Simulation summary

When Sr2ZrRuO6 (I4/m) is calculated with r2SCAN, the cell volume per atom is 13 Å³/atom. We ran LDA on Ba2TiSnO6 (Fm-3m) and found that its cell volume per atom is 13 Å³/atom. We ran LDA on In2GaAlP4 (Cm) ((001) plane strained biaxially by -1%) and found that its calculated lowest direct bandgap is 1.054 eV. When rhombohedral BaTiO3 is calculated with PBEsol0, the calculated E_g is 4.5 eV. Experiment gives BaTiO3 (P4mm) a band gap of 3.3 eV (n-type). We ran r2SCAN on pyrite-type RuS2 (Pa-3) and found that its directional harmonic mean hole mass ⟨1/m_h*⟩⁻¹ is 0.978 m₀. We ran PBE on ceria (CeO2) (Fm-3m) (+2% uniaxial strain along [110]) and found that its cell volume per atom is 14 Å³/atom. When unstrained CeO2 (Fm-3m) is measured, the volume is 13.20 Å³/atom (diffraction). When PbRuO3Se (Amm2) is calculated with PBE, the net magnetization is 0.2 μ_B/atom. When Fe4CoNi (Pm) is calculated with PBEsol, the a-axis lattice constant is 2.429 angstrom, the b-axis lattice constant is 3.978 angstrom, the unit-cell edge length c is 6.872 angstrom, the ρ_calc is 8.530 g cm⁻³, the average nearest-neighbor distance ⟨d_NN⟩ is 2.419 angstrom and the conventional unit cell angle β is 90.25 °.